Computed values

1. In2GaAlP3As (Cm), on the lattice of In2GaAlP3Sb: r²SCAN (remark: without LO-TO splitting) highest zone-center phonon 362 cm-1
2. AlNaRbCsH₆ (#216), +1% (001) biaxial strain: GGA-PBEsol (remark: without LO-TO splitting) highest zone-center phonon 1433 cm-1
3. rhombohedral selenium (#148), at 2 GPa: r2SCAN+D3(BJ) (remark: without LO-TO splitting) highest zone-center phonon 240 cm-1 [lab value: Se (trigonal selenium, P3121) at ambient pressure: highest zone-centre phonon = 237 cm⁻¹ (single crystal, A1, Raman)]
4. Ta₂LuLaO₈ (#5): PBE0-1/3 (remark: without LO-TO splitting) highest zone-center phonon 838 cm-1
5. NaCsH₂ (#160): r²SCAN (remark: without LO-TO splitting) highest zone-center phonon 816 cm-1
6. WBaS₄ (#88): r²SCAN (remark: without LO-TO splitting) highest zone-center phonon 487 cm-1
7. Mg3Cu3Ge (R-3m): GGA-PBEsol (remark: without LO-TO splitting) highest zone-center phonon 344 cm-1
8. InAu₃Sb (#187): GGA-PBEsol (remark: without LO-TO splitting) highest zone-center phonon 148 cm-1
9. BaAuNaTeSe (#3): r²SCAN (remark: without LO-TO splitting) highest zone-center phonon 223 cm-1
10. BiInO₄ (#15): PET-OMat-S (machine-learned potential) (remark: without LO-TO splitting) highest zone-center phonon 590 cm-1
11. GaZn₂Y₃ (#123): SevenNet-0 (machine-learned potential) (remark: without LO-TO splitting) highest zone-center phonon 121 cm-1
12. VTaZnO₆ (#1), +3% (001) biaxial strain: GGA-PBEsol (remark: without LO-TO splitting) highest zone-center phonon 977 cm-1
13. Sn₃SeTe₂ (#164), lattice fixed to that of Ge₃SeTe₂: r²SCAN (remark: without LO-TO splitting) highest zone-center phonon 171 cm-1
14. cobalt monosilicide (CoSi) (#71), [010], [001] shear strain component = +3.38%: MACE-MPA-0 (machine-learned potential) (remark: without LO-TO splitting) highest zone-center phonon 424 cm-1 [lab value: unstrained CoSi (P213): highest zone-centre phonon = 420 cm⁻¹ (single crystal, infrared reflectivity)]
15. PdTiGe (#189), (0001) biaxial strain, ε_∥ = +3.6%, ε_⊥ = 0: GGA-PBEsol (remark: without LO-TO splitting) highest zone-center phonon 228 cm-1
16. Mg₂KCsAs₂ (#99): GGA-PBEsol (remark: without LO-TO splitting) highest zone-center phonon 292 cm-1
17. Cs2H2FBr3 (Fmm2), on the lattice of Cs2H2FCl3: GGA-PBEsol (remark: without LO-TO splitting) highest zone-center phonon 2755 cm-1
18. aluminum arsenate (AlAsO₄) (#109): PET-OMat-S+D3(BJ) (machine-learned potential) (remark: without LO-TO splitting) highest zone-center phonon 834 cm-1
19. CaYCuAl (F-43m): HSEsol (remark: without LO-TO splitting) highest zone-center phonon 250 cm-1
20. FePdPt2 (P4/mmm), -1.5% uniaxial strain along [110]: N12 (remark: without LO-TO splitting) highest zone-center phonon 212 cm-1
21. AuRb₂Br (#166), lattice fixed to that of Rb₂AuCl: GGA-PBEsol (remark: without LO-TO splitting) highest zone-center phonon 99 cm-1
22. chromium disilicide (CrSi₂) (#70): rev-vdW-DF2 (remark: without LO-TO splitting) highest zone-center phonon 491 cm-1 [lab value: CrSi2 (P6222): highest zone-centre phonon = 456 cm⁻¹ (the highest Raman-active mode, at 295 K, by Raman spectroscopy, on a single crystal)]
23. PbAg₂SrCl₆ (#148): r²SCAN (remark: without LO-TO splitting) highest zone-center phonon 228 cm-1
24. AlGa₃In₃As₇ (#160): r²SCAN (remark: without LO-TO splitting) highest zone-center phonon 370 cm-1
25. chalcopyrite ZnGeP2 (I-42d), -1.5% biaxial strain in the (001) plane, other dimensions held: GGA-PBEsol (remark: without LO-TO splitting) highest zone-center phonon 402 cm-1 [lab value: unstrained ZnGeP2 (I-42d): highest zone-centre phonon = 399 cm⁻¹ (optical phonon spectroscopy)]
26. chalcopyrite zinc tin arsenide, (001) biaxial strain, ε_∥ = +1%, ε_⊥ = 0: r²SCAN (remark: without LO-TO splitting) highest zone-center phonon 227 cm-1
27. CaSrO₂ (#141): MACE-MPA-0 (machine-learned potential) (remark: without LO-TO splitting) highest zone-center phonon 342 cm-1
28. SrCaBr4 (Cmmm): GGA-PBEsol (remark: without LO-TO splitting) highest zone-center phonon 189 cm-1
29. VTaC₂ (#59): r²SCAN (remark: without LO-TO splitting) highest zone-center phonon 681 cm-1
30. Na3TeF (Pm-3m): LDA (remark: without LO-TO splitting) highest zone-center phonon 261 cm-1
31. GaPt₄Cd₃ (#139): PET-OMAD-S (machine-learned potential) (remark: without LO-TO splitting) highest zone-center phonon 196 cm-1
32. AlTiSi (#63): PET-OMAD-S (machine-learned potential) (remark: without LO-TO splitting) highest zone-center phonon 405 cm-1